First-principles data

## ordered Pd2Ge0.25Si0.75 (Pm, monoclinic)
PW91 results
average DOS within approximately ±0.4 eV of the Fermi level: 0.204 states/eV per atom

## PdPt5GeSi5 (Pmm2, orthorhombic)
PBEsol results
average DOS within approximately ±0.4 eV of the Fermi level: 0.174 states/eV per atom

## In5GaSb6 (C2/m, monoclinic), at 2 GPa
rSCAN results
remark: doubtful
average DOS within approximately ±0.4 eV of the Fermi level: 0.496 states/eV per atom

## CoNi2GeSi2 (Pm, monoclinic)
vdW-DF-cx results
average DOS within approximately ±0.4 eV of the Fermi level: 0.284 states/eV per atom

## HfTaMoC3 (P-3m1)
LDA results
average DOS within approximately ±0.4 eV of the Fermi level: 0.357 states/eV per atom

## NbW2MoSe8 (Pmm2, orthorhombic), -0.75% biaxial strain in the (010) plane
GFN1-xTB (tight binding) results
remark: doubtful: the average over energy may be far from the value at the Fermi level itself, and can even change the other way
average DOS within approximately ±0.4 eV of the Fermi level: 0.308 states/eV per atom

## ordered W0.375Mo0.625N (P-3m1, trigonal)
PBEsol results
average DOS within approximately ±0.4 eV of the Fermi level: 0.378 states/eV per atom

## TiW2NbO8 (Pmmm, orthorhombic), +3% uniaxial strain along [010]
rSCAN results
average DOS within approximately ±0.4 eV of the Fermi level: 0.449 states/eV per atom

## RuCoIrPtSi8 (Pmm2, orthorhombic), +1.2% biaxial strain in the (001) plane
r2SCAN results
average DOS within approximately ±0.4 eV of the Fermi level: 0.278 states/eV per atom
elastic strain energy: 3.304 meV atom⁻¹
mean in-plane stress σ∥ (positive = tensile): 3.228 GPa

## CuCr2O4 (Fd-3m)
revTPSS results
remark: doubtful
average DOS within approximately ±0.4 eV of the Fermi level: 0.483 states/eV per atom
spin polarization P close to the Fermi level: 99.25 %

## LiNbO2 (P-6m2)
PBE results
average DOS within approximately ±0.4 eV of the Fermi level: 0.453 states/eV per atom

## Sr3Nb2S7 (C2/m, monoclinic)
optB88-vdW results
average DOS within approximately ±0.4 eV of the Fermi level: 0.264 states/eV per atom

## TlFeO3 (R-3c)
WC results
average DOS within approximately ±0.4 eV of the Fermi level: 0.540 states/eV per atom
spin polarization P close to the Fermi level: -47.23 %
maximum local spin moment: 2.741 μ_B

## B3N2As (C2/m, monoclinic)
LDA results
average DOS within approximately ±0.4 eV of the Fermi level: 0.104 states/eV per atom

## FeB-type hafnium monosilicide
LDA results
average DOS within approximately ±0.4 eV of the Fermi level: 0.275 states/eV per atom

## Ge2InBiTe5 (P-3m1, trigonal)
rev-vdW-DF2 results
average DOS within approximately ±0.4 eV of the Fermi level: 0.232 states/eV per atom

## NbW2ReS8 (Pmm2, orthorhombic), -2.4% biaxial strain in the (010) plane, other dimensions held
LDA results
average DOS within approximately ±0.4 eV of the Fermi level: 0.370 states/eV per atom

## CoPtPdMn (Pmmm, orthorhombic), -0.8% uniaxial strain along [010]
LDA results
average DOS within approximately ±0.4 eV of the Fermi level: 1.227 states/eV per atom
maximum local spin moment: 3.347 μ_B

## MnNi (Amm2, orthorhombic)
PBEsol results
average DOS within approximately ±0.4 eV of the Fermi level: 1.263 states/eV per atom
maximum local spin moment: 2.073 μ_B

## HfZrTiN3 (P3m1, trigonal), +1.6% biaxial strain in the (0001) plane, other dimensions held
WC results
average DOS within approximately ±0.4 eV of the Fermi level: 0.369 states/eV per atom

## RuCo4Si10 (R-3m, rhombohedral), +3% uniaxial strain along [0001]
LDA results
average DOS within approximately ±0.4 eV of the Fermi level: 0.369 states/eV per atom

## Mn2FeTe3 (R32), -2.25% biaxial strain in the (0001) plane
WC results
average DOS within approximately ±0.4 eV of the Fermi level: 1.036 states/eV per atom
spin polarization P close to the Fermi level: -39.22 %
maximum local spin moment: 3.574 μ_B

## HfNiSi4 (P2/c, monoclinic), on the lattice of TiNiSi4
PBEsol results
average DOS within approximately ±0.4 eV of the Fermi level: 0.339 states/eV per atom

## ordered Si0.5Ge0.25Sn0.25 (Cm, monoclinic)
PBEsol results
average DOS within approximately ±0.4 eV of the Fermi level: 0.121 states/eV per atom

## RuPt3Ni4Si8 (Pm, monoclinic)
PBEsol results
average DOS within approximately ±0.4 eV of the Fermi level: 0.296 states/eV per atom

## Ti8C5 (R-3m, rhombohedral)
r2SCAN results
average DOS within approximately ±0.4 eV of the Fermi level: 0.466 states/eV per atom

## Ge2SbInTe5 (P3m1), P3m1 order with 10% unlike pairs
LDA results
average DOS within approximately ±0.4 eV of the Fermi level: 0.341 states/eV per atom

## NbWV2Se8 (Imm2)
PBEsol results
average DOS within approximately ±0.4 eV of the Fermi level: 0.682 states/eV per atom

## ScB5P6 (Amm2)
r2SCAN+D3(BJ) results
average DOS within approximately ±0.4 eV of the Fermi level: 0.188 states/eV per atom

## MnAuSb (P4/nmm, tetragonal)
WC results
average DOS within approximately ±0.4 eV of the Fermi level: 0.506 states/eV per atom
maximum local spin moment: 3.135 μ_B
experiment: MnAuSb (F-43m): ordered moment 4.2 μB (for Mn)

## CoNi4Si10 (Immm, orthorhombic), -3% biaxial strain in the (100) plane
PBEsol results
average DOS within approximately ±0.4 eV of the Fermi level: 0.207 states/eV per atom
elastic strain energy: 21.27 meV atom⁻¹
mean in-plane stress σ∥ (positive = tensile): -9.582 GPa

## PbGeC14 (Imm2, orthorhombic)
PBE results
average DOS within approximately ±0.4 eV of the Fermi level: 0.130 states/eV per atom